Relaxed structures from a DFT study of Ni on Ge's site in GeO2 (P3121)

They can include metastable forms and reference structures, such as a clean host or a free molecule. Learned potentials proposed many of the starting structures, and made any amorphous part.

A periodic cell (Ge23NiO48, charge +3, net moment 1 μB), relaxed in HSE06 with forces of up to 0.18 eV/Å left:
72
Lattice="-4.9875 -8.6387 0 -9.9751 0 0 0 0 -11.3487" pbc="T T T"
Ge -8.708 -6.257 -11.347
Ge -11.129 -2.012 -11.253
O -4.147 -4.488 -10.873
O -9.333 -4.726 -10.839
O -1.891 -0.507 -10.794
O -6.561 -0.433 -10.747
O -8.856 -7.332 -9.979
O -6.099 -2.795 -9.954
O -14.207 -7.8 -9.796
O -11.257 -3.026 -9.847
Ge -5.195 -4.252 -9.504
Ge -7.793 -8.58 -9.44
Ge -10.257 -4.377 -9.406
O -8.97 -0.256 -9.404
O -6.19 -5.59 -9.056
Ni -5.99 -0.798 -9.114
O -11.266 -5.692 -8.9
O -4.007 -1.148 -8.826
O -9.078 -4.013 -8.154
O -6.794 -8.151 -8.092
O -4.248 -3.876 -8.099
O -11.52 -8.378 -7.848
Ge -6.074 -6.627 -7.648
Ge -11.093 -6.728 -7.514
Ge -3.679 -2.355 -7.523
O -9.414 -6.865 -7.05
O -4.455 -6.879 -7.1
O -2.012 -2.461 -7.121
Ge -8.66 -3.272 -6.682
O -6.984 -2.877 -6.692
O -6.917 -5.921 -6.274
O -11.955 -6.039 -6.18
O -4.52 -1.7 -6.16
O -9.502 -1.878 -6.132
Ge -13.597 -6.299 -5.691
Ge -8.502 -6.309 -5.717
Ge -1.21 -1.897 -5.689
Ge -6.082 -1.976 -5.472
O -9.098 -4.583 -5.339
O -1.702 -0.329 -5.169
O -4.205 -4.751 -5.104
O -6.766 -0.455 -5.051
O -11.366 -3.074 -4.399
O -13.799 -7.344 -4.312
O -8.667 -7.25 -4.278
O -6.049 -2.945 -4.019
Ge -10.246 -4.277 -3.885
Ge -7.694 -8.62 -3.792
Ge -5.217 -4.428 -3.752
Ge -7.812 -0.002 -3.735
O -11.042 -5.769 -3.565
O -3.648 -1.401 -3.391
O -6.345 -5.621 -3.246
O -8.838 -1.307 -3.225
O -9.283 -3.926 -2.502
O -6.773 -8.27 -2.361
O -11.827 -8.183 -2.359
O -4.109 -4.066 -2.286
Ge -11.069 -6.657 -2.049
Ge -6.245 -6.701 -1.866
Ge -8.724 -2.398 -1.877
Ge -3.526 -2.334 -1.944
O -9.512 -6.956 -1.375
O -4.559 -6.75 -1.405
O -7.08 -2.73 -1.385
O -1.966 -2.681 -1.314
O -11.978 -5.67 -0.912
Ge -3.682 -5.357 -0.919
O -4.521 -1.688 -0.709
O -7.057 -6.034 -0.494
O -9.502 -1.782 -0.455
Ge -6.15 -1.939 -0.194

A periodic cell (Ge23NiO48, charge +5, net moment 5 μB), relaxed in HSE06 with forces of up to 0.27 eV/Å left:
72
Lattice="-4.9875 -8.6387 0 -9.9751 0 0 0 0 -11.3487" pbc="T T T"
Ge -8.626 -6.361 -11.341
Ge -11.058 -2.001 -11.302
O -4.622 -4.184 -11.035
O -13.074 -8.139 -10.891
O -9.449 -4.922 -10.794
O -1.544 -0.463 -10.686
O -7.301 -0.322 -10.547
Ge -11.076 -4.907 -10.261
O -11.594 -3.27 -10.188
O -8.789 -7.511 -10.076
O -6.171 -2.794 -9.733
Ge -2.706 -0.052 -9.448
Ge -5.217 -4.253 -9.246
O -11.7 -6.024 -9.141
O -6.119 -5.672 -9.023
O -3.686 -1.414 -8.996
O -8.747 -2.629 -8.92
Ni -7.149 -1.443 -8.506
O -9.149 -3.534 -8.079
O -6.87 -8.175 -8.005
O -4.104 -3.928 -8.001
O -11.529 -8.567 -7.731
Ge -11.231 -6.897 -7.651
Ge -6.12 -6.688 -7.565
Ge -3.489 -2.338 -7.545
O -9.529 -6.539 -7.324
O -4.511 -6.943 -7.025
O -1.85 -2.485 -7.019
O -6.965 -2.557 -6.717
Ge -8.601 -3.077 -6.377
O -11.962 -6.097 -6.277
O -7.042 -5.806 -6.346
O -4.351 -1.617 -6.208
Ge -8.664 -6.213 -5.889
O -9.436 -1.664 -5.906
Ge -13.563 -6.342 -5.676
Ge -1.191 -1.741 -5.6
Ge -5.896 -1.736 -5.476
O -9.159 -4.459 -5.317
O -1.746 -0.163 -5.188
O -4.119 -4.757 -5.114
O -6.535 -0.272 -4.852
O -8.826 -7.117 -4.425
O -13.779 -7.371 -4.282
O -11.337 -2.867 -4.26
O -6.01 -2.87 -4.146
Ge -7.775 -8.398 -3.861
Ge -5.173 -4.333 -3.843
Ge -10.275 -4.127 -3.787
Ge -12.723 -8.58 -3.628
O -11.229 -5.521 -3.389
O -3.766 -1.148 -3.399
O -6.317 -5.47 -3.26
O -8.595 -1.353 -3.1
O -9.193 -3.937 -2.465
O -6.855 -8.083 -2.411
O -4.068 -3.862 -2.309
O -11.968 -7.964 -2.166
Ge -11.073 -6.523 -1.977
Ge -3.489 -2.076 -1.99
Ge -6.224 -6.561 -1.903
Ge -8.531 -2.471 -1.779
O -1.903 -2.436 -1.458
O -9.52 -6.913 -1.396
O -4.523 -6.546 -1.415
O -6.916 -2.933 -1.262
Ge -3.75 -5.097 -0.977
O -4.515 -1.565 -0.659
O -12.016 -5.475 -0.624
O -7.027 -5.949 -0.495
O -9.375 -1.961 -0.355
Ge -5.732 -2.633 -0.088

A periodic cell (Ge23NiO48, charge +5, net moment 1 μB), relaxed in HSE06 with forces of up to 0.24 eV/Å left:
72
Lattice="-4.9875 -8.6387 0 -9.9751 0 0 0 0 -11.3487" pbc="T T T"
Ge -11.055 -2.002 -11.307
O -4.62 -4.183 -11.036
O -9.453 -4.923 -10.804
O -13.106 -8.198 -10.699
O -1.54 -0.462 -10.697
O -7.312 -0.376 -10.386
Ge -11.075 -4.908 -10.256
O -11.591 -3.269 -10.185
O -8.782 -7.51 -10.084
O -6.175 -2.787 -9.746
Ge -2.7 -0.052 -9.455
Ge -5.225 -4.242 -9.246
O -11.705 -6.024 -9.138
O -6.121 -5.667 -9.03
O -3.684 -1.412 -9.002
O -8.729 -2.595 -8.943
Ni -7.186 -1.395 -8.557
O -9.147 -3.505 -8.108
O -6.852 -8.176 -8.018
O -4.106 -3.926 -8.003
O -11.519 -8.572 -7.718
Ge -11.226 -6.901 -7.644
Ge -6.114 -6.684 -7.573
Ge -3.493 -2.335 -7.548
O -9.523 -6.548 -7.326
O -4.509 -6.939 -7.024
O -1.854 -2.487 -7.02
O -6.973 -2.543 -6.734
O -7.04 -5.801 -6.357
Ge -8.602 -3.072 -6.39
O -11.958 -6.102 -6.272
O -4.353 -1.611 -6.212
Ge -8.657 -6.214 -5.894
O -9.442 -1.665 -5.902
Ge -13.561 -6.342 -5.675
Ge -1.196 -1.741 -5.601
Ge -5.903 -1.732 -5.489
O -9.162 -4.45 -5.337
O -1.749 -0.162 -5.189
O -4.102 -4.753 -5.108
O -6.528 -0.269 -4.846
O -8.827 -7.112 -4.426
O -13.784 -7.375 -4.283
O -11.345 -2.865 -4.256
O -6.018 -2.875 -4.163
Ge -7.779 -8.397 -3.862
Ge -5.173 -4.333 -3.85
Ge -10.28 -4.126 -3.792
Ge -12.722 -8.577 -3.626
O -11.225 -5.527 -3.396
O -3.761 -1.157 -3.405
O -6.313 -5.47 -3.259
O -8.595 -1.353 -3.106
O -9.184 -3.944 -2.479
O -6.86 -8.084 -2.412
O -4.064 -3.871 -2.311
O -11.978 -7.962 -2.156
Ge -11.076 -6.521 -1.976
Ge -3.482 -2.083 -1.993
Ge -6.218 -6.565 -1.905
Ge -8.529 -2.475 -1.791
O -1.898 -2.447 -1.46
O -9.521 -6.917 -1.403
O -4.519 -6.559 -1.407
O -6.909 -2.927 -1.272
Ge -3.755 -5.098 -0.976
O -4.504 -1.567 -0.665
O -12.021 -5.478 -0.62
O -7.028 -5.943 -0.502
O -9.373 -1.961 -0.367
Ge -5.727 -2.631 -0.099
Ge -8.626 -6.359 -0.001

A periodic cell (Ge23NiO48, charge +6), relaxed in DD-RSH-CAM with forces of up to 0.47 eV/Å left:
72
Lattice="-4.9875 -8.6387 0 -9.9751 0 0 0 0 -11.3487" pbc="T T T"
O -4.69 -4.258 -11.076
O -9.518 -4.961 -10.831
O -13.069 -8.155 -10.744
O -1.735 -0.544 -10.662
O -7.159 -0.23 -10.699
Ge -11.142 -4.903 -10.351
O -11.614 -3.272 -10.276
O -8.879 -7.521 -10.111
O -6.026 -2.714 -9.798
Ge -7.77 -8.624 -9.434
Ge -5.19 -4.225 -9.284
O -11.694 -5.906 -9.124
O -6.182 -5.53 -8.955
O -8.748 -2.795 -8.847
O -3.874 -1.235 -8.805
Ni -5.862 -1.032 -8.845
O -6.936 -8.058 -8.061
O -4.03 -3.874 -8.119
O -8.997 -3.587 -8.031
O -11.321 -8.393 -7.761
Ge -11.199 -6.727 -7.644
Ge -6.161 -6.616 -7.573
Ge -3.492 -2.356 -7.497
O -9.562 -6.251 -7.255
O -4.57 -6.884 -7.066
O -1.848 -2.391 -7.092
O -6.879 -2.718 -6.422
O -12.039 -6.084 -6.29
O -7.049 -5.819 -6.309
O -4.354 -1.729 -6.162
Ge -8.48 -3.036 -6.078
O -9.467 -1.695 -5.978
Ge -8.649 -6.178 -5.841
Ge -13.611 -6.396 -5.711
Ge -1.196 -1.749 -5.636
Ge -5.815 -1.816 -5.303
O -9.118 -4.435 -5.196
O -1.754 -0.211 -5.193
O -4.172 -4.864 -5.078
O -6.492 -0.353 -4.79
O -8.809 -7.167 -4.466
O -13.78 -7.495 -4.395
O -11.339 -2.903 -4.356
Ge -7.772 -8.43 -3.888
O -5.819 -2.875 -3.944
Ge -5.15 -4.423 -3.788
Ge -10.336 -4.128 -3.758
Ge -12.72 -8.611 -3.653
O -11.238 -5.527 -3.38
O -3.733 -1.181 -3.445
O -6.326 -5.485 -3.197
O -8.5 -1.425 -3.13
O -6.886 -8.089 -2.455
O -9.337 -3.878 -2.417
O -4.038 -3.962 -2.303
O -12.071 -7.907 -2.211
Ge -3.534 -2.151 -2.076
Ge -11.127 -6.533 -1.995
Ge -6.273 -6.606 -1.889
Ge -8.612 -2.456 -1.765
O -1.972 -2.428 -1.495
O -9.611 -6.926 -1.389
O -4.594 -6.577 -1.402
O -7.094 -3.05 -1.158
Ge -3.789 -5.167 -0.977
O -4.607 -1.696 -0.799
O -12.067 -5.509 -0.63
O -7.105 -6.046 -0.501
O -9.491 -1.868 -0.414
Ge -5.78 -2.746 -0.19
Ge -8.705 -6.382 -0.023
Ge -1.176 -1.986 -0.016

A periodic cell (Ge23NiO48, charge +6, net moment 2 μB), relaxed in DD-RSH-CAM with forces of up to 0.20 eV/Å left:
72
Lattice="-4.9875 -8.6387 0 -9.9751 0 0 0 0 -11.3487" pbc="T T T"
O -4.679 -4.279 -11.083
O -9.516 -4.966 -10.817
O -13.023 -8.225 -10.679
O -1.678 -0.521 -10.688
O -7.108 -0.291 -10.662
Ge -11.144 -4.895 -10.348
O -11.613 -3.262 -10.293
O -8.864 -7.549 -10.117
O -6.033 -2.732 -9.81
Ge -7.715 -8.627 -9.45
Ge -5.192 -4.224 -9.289
O -11.712 -5.879 -9.116
O -6.158 -5.547 -8.955
O -3.816 -1.246 -8.851
Ni -5.83 -0.926 -8.909
O -8.785 -2.772 -8.847
O -6.906 -8.062 -8.064
O -4.026 -3.869 -8.13
O -9.014 -3.563 -8.014
O -11.482 -8.353 -7.754
Ge -11.248 -6.703 -7.621
Ge -6.146 -6.617 -7.564
Ge -3.476 -2.351 -7.522
O -9.587 -6.28 -7.261
O -1.842 -2.392 -7.081
O -4.563 -6.885 -7.037
O -6.892 -2.727 -6.412
O -12.047 -6.009 -6.264
O -7.063 -5.825 -6.317
O -4.388 -1.702 -6.224
Ge -8.494 -3.031 -6.066
Ge -8.663 -6.186 -5.855
O -9.468 -1.686 -5.939
Ge -13.608 -6.38 -5.686
Ge -1.2 -1.747 -5.625
Ge -5.817 -1.811 -5.314
O -9.135 -4.441 -5.209
O -1.768 -0.209 -5.194
O -4.196 -4.854 -5.068
O -6.482 -0.346 -4.788
O -8.818 -7.161 -4.468
O -13.768 -7.485 -4.374
O -11.355 -2.904 -4.348
Ge -7.782 -8.423 -3.888
O -5.815 -2.86 -3.945
Ge -5.165 -4.415 -3.775
Ge -10.352 -4.137 -3.767
Ge -12.71 -8.613 -3.648
O -11.254 -5.531 -3.373
O -3.74 -1.179 -3.449
O -6.341 -5.471 -3.175
O -8.489 -1.431 -3.133
O -6.892 -8.085 -2.456
O -9.335 -3.89 -2.437
O -4.038 -3.963 -2.302
O -12.057 -7.921 -2.2
Ge -3.537 -2.15 -2.078
Ge -11.122 -6.538 -1.99
Ge -6.274 -6.609 -1.883
Ge -8.598 -2.476 -1.779
O -1.968 -2.413 -1.509
O -9.604 -6.923 -1.386
O -4.59 -6.591 -1.407
O -7.082 -3.077 -1.179
Ge -3.784 -5.18 -0.986
O -4.615 -1.714 -0.799
O -12.064 -5.517 -0.627
O -7.1 -6.058 -0.486
O -9.47 -1.894 -0.423
Ge -5.777 -2.785 -0.194
Ge -8.703 -6.385 -0.013
Ge -1.159 -1.983 -0.034

A periodic cell (Ge23NiO48, charge +5, net moment 1 μB), relaxed in DD-RSH-CAM with forces of up to 0.42 eV/Å left:
72
Lattice="-4.9875 -8.6387 0 -9.9751 0 0 0 0 -11.3487" pbc="T T T"
Ge -11.077 -2.03 -11.317
O -4.628 -4.171 -11.05
O -13.145 -8.191 -10.766
O -9.485 -4.975 -10.815
O -1.537 -0.528 -10.66
O -7.415 -0.408 -10.483
Ge -11.087 -4.928 -10.282
O -11.593 -3.31 -10.241
O -8.721 -7.521 -10.128
O -6.131 -2.769 -9.747
Ge -2.673 -0.038 -9.458
Ge -5.186 -4.207 -9.263
O -11.66 -6.012 -9.134
O -6.079 -5.599 -9.005
O -3.643 -1.364 -8.964
O -8.736 -2.693 -8.868
Ni -7.132 -1.435 -8.516
O -6.849 -8.097 -8.063
O -4.08 -3.858 -8.049
O -9.091 -3.608 -8.032
O -11.535 -8.533 -7.755
Ge -11.244 -6.891 -7.651
Ge -6.139 -6.628 -7.586
Ge -3.488 -2.3 -7.542
O -9.575 -6.545 -7.273
O -4.578 -6.883 -6.984
O -1.885 -2.45 -6.987
O -6.989 -2.546 -6.664
O -7.099 -5.783 -6.406
Ge -8.592 -3.114 -6.364
O -12.013 -6.121 -6.308
O -4.402 -1.632 -6.243
Ge -8.675 -6.214 -5.893
O -9.451 -1.741 -5.899
Ge -13.577 -6.356 -5.676
Ge -1.181 -1.775 -5.585
Ge -5.902 -1.748 -5.466
O -9.148 -4.481 -5.316
O -1.735 -0.223 -5.162
O -4.092 -4.805 -5.058
O -6.527 -0.316 -4.812
O -8.763 -7.134 -4.459
O -13.752 -7.419 -4.331
O -11.298 -2.903 -4.276
O -5.918 -2.867 -4.151
Ge -7.746 -8.402 -3.87
Ge -5.127 -4.323 -3.825
Ge -10.237 -4.136 -3.804
Ge -12.711 -8.578 -3.628
O -11.173 -5.501 -3.362
O -3.715 -1.132 -3.383
O -6.275 -5.418 -3.236
O -8.535 -1.336 -3.056
O -6.841 -8.017 -2.457
O -9.16 -3.9 -2.515
O -4.055 -3.855 -2.3
O -12.014 -7.892 -2.197
Ge -11.096 -6.499 -1.97
Ge -3.501 -2.08 -2.002
Ge -6.229 -6.523 -1.92
Ge -8.53 -2.473 -1.78
O -9.58 -6.912 -1.371
O -4.559 -6.484 -1.403
O -1.947 -2.423 -1.438
O -6.956 -2.93 -1.203
Ge -3.756 -5.071 -0.975
O -4.548 -1.612 -0.709
O -7.08 -5.947 -0.552
O -12.043 -5.473 -0.629
O -9.422 -2.008 -0.396
Ge -5.737 -2.651 -0.095
Ge -8.643 -6.372 -0.021

A periodic cell (Ge23NiO48, charge +4), relaxed in DD-RSH-CAM with forces of up to 0.31 eV/Å left:
72
Lattice="-4.9875 -8.6387 0 -9.9751 0 0 0 0 -11.3487" pbc="T T T"
Ge -8.83 -6.239 -11.323
Ge -1.276 -2.026 -11.259
O -4.852 -4.295 -11.104
O -2.06 -0.588 -10.757
O -9.295 -4.708 -10.728
O -11.981 -7.861 -10.374
O -6.271 -0.113 -10.239
O -8.927 -7.345 -9.996
O -11.334 -3.086 -9.906
O -6.108 -2.732 -9.762
Ge -7.905 -8.578 -9.423
Ge -10.274 -4.333 -9.371
Ge -5.235 -4.239 -9.281
O -11.182 -5.701 -8.852
O -6.164 -5.571 -8.897
O -8.079 -1.236 -8.917
O -4.052 -1.126 -8.712
Ni -6.381 -1.145 -8.637
O -6.824 -8.142 -8.168
O -4.029 -3.822 -8.188
O -9.187 -3.761 -8.131
O -11.51 -8.409 -7.654
Ge -8.579 -2.282 -7.584
Ge -11.018 -6.743 -7.485
Ge -6.134 -6.705 -7.543
Ge -3.514 -2.303 -7.515
O -6.776 -2.233 -7.193
O -4.504 -6.933 -7.096
O -1.867 -2.418 -7.144
O -9.37 -6.784 -7.045
O -11.982 -6.169 -6.196
O -6.93 -5.999 -6.196
O -9.377 -1.643 -6.241
O -4.357 -1.825 -6.104
Ge -13.591 -6.461 -5.697
Ge -11.012 -1.891 -5.715
Ge -8.552 -6.221 -5.646
Ge -5.967 -1.854 -5.558
O -1.679 -0.392 -5.202
O -4.197 -4.943 -5.077
O -9.143 -4.713 -5.095
O -6.601 -0.457 -4.868
O -13.799 -7.552 -4.389
O -8.717 -7.361 -4.368
O -6.208 -3.117 -4.427
O -11.178 -2.987 -4.418
Ge -5.351 -4.497 -3.934
Ge -2.737 -0.028 -3.91
Ge -10.246 -4.311 -3.846
Ge -7.765 -0.054 -3.648
O -11.301 -5.601 -3.414
O -3.711 -1.395 -3.439
O -6.455 -5.598 -3.271
O -8.623 -1.437 -3.12
O -6.88 -8.276 -2.454
O -4.331 -3.977 -2.371
O -9.472 -3.928 -2.356
O -12.023 -8.019 -2.249
Ge -11.322 -6.488 -1.952
Ge -3.633 -2.269 -2.006
Ge -6.421 -6.719 -1.946
Ge -8.788 -2.479 -1.775
O -4.77 -6.652 -1.426
O -2.18 -2.682 -1.252
O -9.837 -6.841 -1.211
Ge -3.967 -5.219 -1.069
O -7.239 -2.999 -1.141
O -12.315 -5.553 -0.817
O -4.758 -1.726 -0.807
O -7.241 -6.106 -0.585
O -9.655 -1.765 -0.474
Ge -5.907 -2.797 -0.178

A periodic cell (Ge23NiO48, charge +3, net moment 1 μB), relaxed in DD-RSH-CAM with forces of up to 0.24 eV/Å left:
72
Lattice="-4.9875 -8.6387 0 -9.9751 0 0 0 0 -11.3487" pbc="T T T"
Ge -8.714 -6.309 -11.345
Ge -11.052 -2.085 -11.258
O -6.408 -0.43 -10.95
O -4.147 -4.562 -10.847
O -1.733 -0.56 -10.8
O -9.303 -4.854 -10.71
O -13.569 -8.061 -10.071
O -8.802 -7.546 -10.091
O -6.276 -3.058 -10.06
O -11.168 -3.069 -9.86
Ge -5.229 -4.319 -9.523
Ge -2.618 -0.029 -9.459
Ni -10.437 -8.526 -9.37
O -9.274 -0.06 -9.39
Ge -10.244 -4.42 -9.332
O -6.116 -5.695 -9.04
O -3.861 -1.143 -8.894
O -11.229 -5.72 -8.833
O -4.345 -3.802 -8.153
O -6.781 -8.137 -8.078
O -9.117 -4.034 -8.084
O -11.584 -8.311 -7.927
Ge -6.082 -6.635 -7.597
Ge -3.766 -2.312 -7.573
Ge -11.222 -6.752 -7.419
O -2.141 -2.5 -7.08
O -9.528 -6.83 -6.982
O -4.502 -6.833 -7.004
Ge -8.704 -3.291 -6.636
O -7.054 -2.946 -6.564
O -6.991 -5.968 -6.285
O -4.612 -1.67 -6.236
O -12.038 -5.986 -6.127
O -9.612 -1.953 -6.126
Ge -8.56 -6.313 -5.712
Ge -1.3 -1.963 -5.69
Ge -3.671 -6.262 -5.619
Ge -6.127 -1.946 -5.501
O -9.122 -4.596 -5.324
O -1.78 -0.419 -5.152
O -6.84 -0.468 -5.061
O -4.251 -4.751 -5.018
O -11.375 -3.109 -4.391
O -13.795 -7.33 -4.283
O -8.647 -7.262 -4.293
O -5.981 -2.853 -4.026
Ge -10.234 -4.27 -3.898
Ge -7.708 -8.62 -3.79
Ge -12.809 -8.622 -3.742
Ge -5.241 -4.342 -3.706
O -10.969 -5.759 -3.554
O -3.641 -1.353 -3.273
O -6.361 -5.508 -3.181
O -8.822 -1.258 -3.182
O -9.26 -3.873 -2.56
O -6.766 -8.194 -2.423
O -11.822 -8.133 -2.42
O -4.13 -4.015 -2.244
Ge -11.095 -6.632 -2.073
Ge -6.259 -6.659 -1.893
Ge -8.674 -2.391 -1.914
Ge -3.526 -2.318 -1.879
O -4.603 -6.676 -1.423
O -7.047 -2.682 -1.43
O -9.605 -6.949 -1.308
O -1.98 -2.672 -1.27
O -12.03 -5.649 -0.996
Ge -3.709 -5.32 -0.938
O -4.526 -1.788 -0.608
O -7.1 -6.112 -0.505
O -9.453 -1.895 -0.472
Ge -6.136 -2.124 -0.125

A periodic cell (Ge23NiO48, charge +2), relaxed in DD-RSH-CAM with forces of up to 0.19 eV/Å left:
72
Lattice="-4.9875 -8.6387 0 -9.9751 0 0 0 0 -11.3487" pbc="T T T"
Ge -11.072 -2.036 -11.224
O -6.835 -0.213 -11.095
O -9.294 -4.807 -10.793
O -4.09 -4.567 -10.813
O -1.703 -0.501 -10.765
O -8.716 -7.372 -10.056
O -6.238 -2.901 -10.071
Ni -11.594 -7.489 -9.98
O -11.134 -3.069 -9.839
Ge -5.244 -4.182 -9.563
Ge -7.691 -8.621 -9.466
Ge -10.218 -4.444 -9.397
O -6.15 -5.568 -9.09
O -11.183 -5.836 -8.978
O -8.478 -1.504 -8.959
O -9.182 -0.577 -8.986
O -3.706 -1.258 -8.943
O -11.666 -8.216 -8.296
O -6.771 -8.071 -8.125
O -4.345 -3.807 -8.149
O -9.229 -4.222 -7.998
Ge -6.113 -6.555 -7.682
Ge -3.723 -2.314 -7.603
Ge -11.16 -6.863 -7.461
O -4.542 -6.753 -7.046
O -2.151 -2.605 -6.978
O -9.537 -6.977 -6.91
Ge -8.726 -3.354 -6.645
O -7.073 -3.024 -6.586
O -7.042 -5.917 -6.358
O -4.627 -1.66 -6.296
O -12.005 -6.043 -6.216
O -9.605 -1.995 -6.144
Ge -8.555 -6.332 -5.707
Ge -3.65 -6.237 -5.686
Ge -1.283 -1.986 -5.655
Ge -6.126 -1.989 -5.57
O -9.136 -4.629 -5.298
O -6.897 -0.513 -5.203
O -1.774 -0.436 -5.138
O -4.155 -4.723 -5.021
O -13.76 -7.323 -4.36
O -8.599 -7.246 -4.265
O -11.299 -3.067 -4.305
O -5.929 -2.834 -4.066
Ge -12.776 -8.622 -3.829
Ge -7.68 -8.624 -3.763
Ge -10.163 -4.232 -3.818
Ge -5.158 -4.303 -3.716
O -10.997 -5.658 -3.442
O -6.289 -5.489 -3.264
O -3.614 -1.336 -3.215
O -8.776 -1.226 -3.191
O -11.682 -8.146 -2.598
O -9.117 -3.827 -2.549
O -6.708 -8.162 -2.43
O -4.103 -3.977 -2.221
Ge -11.052 -6.672 -2.048
Ge -6.208 -6.609 -1.949
Ge -8.584 -2.32 -1.872
Ge -3.584 -2.251 -1.771
O -4.552 -6.622 -1.484
O -6.977 -2.529 -1.351
O -9.531 -6.922 -1.326
O -2.052 -2.698 -1.169
O -12.028 -5.839 -0.852
Ge -3.673 -5.284 -0.926
O -7.042 -5.99 -0.596
O -9.506 -1.857 -0.508
O -4.539 -1.647 -0.533
Ge -8.62 -6.271 -0.016
Ge -6.204 -1.738 -0.008

A periodic cell (Ge23NiO48, charge +2), relaxed in DD-RSH-CAM with forces of up to 0.13 eV/Å left:
72
Lattice="-4.9875 -8.6387 0 -9.9751 0 0 0 0 -11.3487" pbc="T T T"
Ge -11.078 -2.031 -11.239
O -6.721 -0.255 -11.153
O -9.243 -4.809 -10.76
O -4.105 -4.599 -10.81
O -1.779 -0.52 -10.78
O -8.916 -7.487 -10.133
O -6.233 -2.914 -10.086
Ni -11.094 -7.75 -9.876
O -11.114 -3.064 -9.854
Ge -5.247 -4.193 -9.562
Ge -2.778 -0.003 -9.485
Ge -10.183 -4.42 -9.375
O -6.201 -5.538 -9.074
O -9.245 -0.492 -8.998
O -11.087 -5.828 -8.929
O -8.565 -1.435 -8.934
O -3.777 -1.257 -8.917
O -6.863 -8.021 -8.171
O -4.334 -3.825 -8.15
O -11.581 -8.237 -8.117
O -9.159 -4.141 -8.016
Ge -6.143 -6.544 -7.685
Ge -3.722 -2.334 -7.589
Ge -11.168 -6.797 -7.4
O -4.56 -6.766 -7.085
O -2.117 -2.578 -7.026
O -9.533 -6.884 -6.859
Ge -8.691 -3.305 -6.633
O -7.036 -2.986 -6.582
O -7.004 -5.921 -6.309
O -12.062 -5.964 -6.202
O -4.569 -1.703 -6.234
O -9.589 -1.958 -6.13
Ge -8.531 -6.286 -5.659
Ge -3.702 -6.242 -5.701
Ge -1.278 -1.965 -5.678
Ge -6.096 -1.973 -5.542
O -9.094 -4.572 -5.281
O -6.856 -0.495 -5.174
O -1.779 -0.415 -5.171
O -4.239 -4.748 -5.018
O -13.807 -7.358 -4.4
O -11.321 -3.05 -4.332
O -8.58 -7.229 -4.235
O -5.959 -2.838 -4.041
Ge -12.796 -8.623 -3.837
Ge -7.669 -8.624 -3.779
Ge -10.183 -4.211 -3.837
Ge -5.211 -4.319 -3.695
O -10.97 -5.681 -3.537
O -6.34 -5.487 -3.187
O -3.603 -1.344 -3.249
O -8.78 -1.246 -3.209
O -11.742 -8.113 -2.587
O -9.198 -3.823 -2.515
O -6.686 -8.198 -2.441
O -4.11 -3.994 -2.239
Ge -11.077 -6.634 -2.101
Ge -6.212 -6.652 -1.911
Ge -8.613 -2.322 -1.875
Ge -3.552 -2.278 -1.821
O -4.552 -6.641 -1.473
O -9.55 -6.872 -1.382
O -7.009 -2.602 -1.373
O -2.019 -2.7 -1.208
O -12.014 -5.717 -0.96
Ge -3.681 -5.287 -0.934
O -4.516 -1.726 -0.569
O -7.047 -6.127 -0.516
O -9.51 -1.804 -0.511
Ge -6.185 -1.808 -0.07
Ge -8.67 -6.286 -0.034

A periodic cell (Ge23NiO48, charge +1, net moment 5 μB), relaxed in DD-RSH-CAM with forces of up to 0.28 eV/Å left:
72
Lattice="-4.9875 -8.6387 0 -9.9751 0 0 0 0 -11.3487" pbc="T T T"
O -6.657 -0.43 -11.062
O -9.247 -4.816 -10.814
O -4.192 -4.723 -10.755
O -1.707 -0.479 -10.806
O -13.813 -7.36 -10.121
O -6.225 -2.982 -10.055
O -8.688 -7.373 -10.003
O -11.18 -3.031 -10.004
Ge -10.213 -4.337 -9.493
Ge -5.244 -4.252 -9.463
Ni -7.52 -0.073 -9.53
Ge -2.681 -0.005 -9.47
O -11.214 -5.604 -8.882
O -6.197 -5.574 -8.931
O -3.709 -1.248 -8.889
O -8.824 -1.209 -8.693
O -9.208 -3.901 -8.153
O -6.696 -8.161 -8.135
O -4.278 -3.817 -8.112
O -11.784 -8.095 -7.923
Ge -6.108 -6.648 -7.589
Ge -3.639 -2.33 -7.558
Ge -11.078 -6.512 -7.442
Ge -8.652 -2.482 -7.412
O -4.486 -6.866 -7.051
O -9.483 -6.849 -6.981
O -7.015 -2.607 -6.98
O -2.041 -2.596 -6.994
O -6.978 -6.042 -6.233
O -4.537 -1.698 -6.232
O -12.025 -5.986 -6.142
O -9.54 -1.791 -6.144
Ge -3.68 -6.267 -5.651
Ge -8.564 -6.265 -5.633
Ge -6.119 -1.961 -5.639
Ge -1.197 -1.992 -5.626
O -9.218 -4.76 -5.127
O -4.29 -4.763 -5.128
O -6.79 -0.464 -5.147
O -1.764 -0.462 -5.125
O -13.747 -7.372 -4.346
O -8.696 -7.352 -4.315
O -11.241 -3.075 -4.303
O -6.209 -3.013 -4.294
Ge -10.197 -4.326 -3.765
Ge -5.231 -4.315 -3.762
Ge -7.748 -0.006 -3.789
Ge -2.731 -0.016 -3.776
O -6.255 -5.592 -3.253
O -3.695 -1.333 -3.26
O -11.174 -5.63 -3.246
O -8.725 -1.289 -3.214
O -11.739 -8.18 -2.476
O -6.748 -8.194 -2.437
O -9.22 -3.875 -2.434
O -4.197 -3.923 -2.444
Ge -11.104 -6.702 -1.906
Ge -6.174 -6.67 -1.92
Ge -8.581 -2.379 -1.888
Ge -3.563 -2.411 -1.924
O -4.547 -6.867 -1.39
O -6.96 -2.666 -1.411
O -1.95 -2.619 -1.377
O -9.508 -6.939 -1.34
O -7.018 -6.07 -0.554
O -12.002 -6.034 -0.581
O -4.423 -1.836 -0.566
O -9.448 -1.786 -0.515
Ge -3.658 -6.158 -0.129
Ge -6.071 -1.958 -0.111
Ge -8.623 -6.319 -0.008
Ge -11.081 -1.983 -0.025
